Computed values

| crystal | symmetry | system | functional | remark | atomic volume [Å³/atom] | measured |
|---|---|---|---|---|---|---|
| NiFe | #59 | - | DFT-PBEsol | - | 11 | NiFe (P4/mmm): volume 11.49 Å³/atom (diffraction) |
| In2AlP3 | P3m1 | - | DFT-PBEsol | - | 24 | - |
| Sn2Mn3Ti3 | #187 | +1% uniaxial strain along [0001] | DFT-PBE | doubtful | 17 | - |
| SnHg4SeTe4 | R3m | - | rev-vdW-DF2 | - | 28 | - |
| ordered Si0.5Ge0.5C | #187 | -0.75% biaxial strain in the (10-10) plane | rev-vdW-DF2 | - | 15 | - |
| HfZn2GeO6 | #146 | - | DFT-PBE | - | 11 | - |
| NiEu2Si12 | #125 | - | PBE+U | - | 18 | - |
| Ti3SrBa2O9 | #156 | - | rigid-ion Morse (force field) | doubtful | 13 | - |